r2SCAN+rVV10 predicts that marcasite LiO2 (space group #58) has an atomic volume of 9 Å3/atom. In the lab, it shows a volume of 9.61 Å³/atom (diffraction).
r2SCAN predicts that InGaAl2N4 (space group #121) has an atomic volume of 12 Å3/atom.
r2SCAN+rVV10 predicts that LiMg10O9(OH)F2 (space group #166) has an atomic volume of 9 Å3/atom.
HSE06 gives CaYGaO4 (space group #62) an atomic volume of 12 Å3/atom.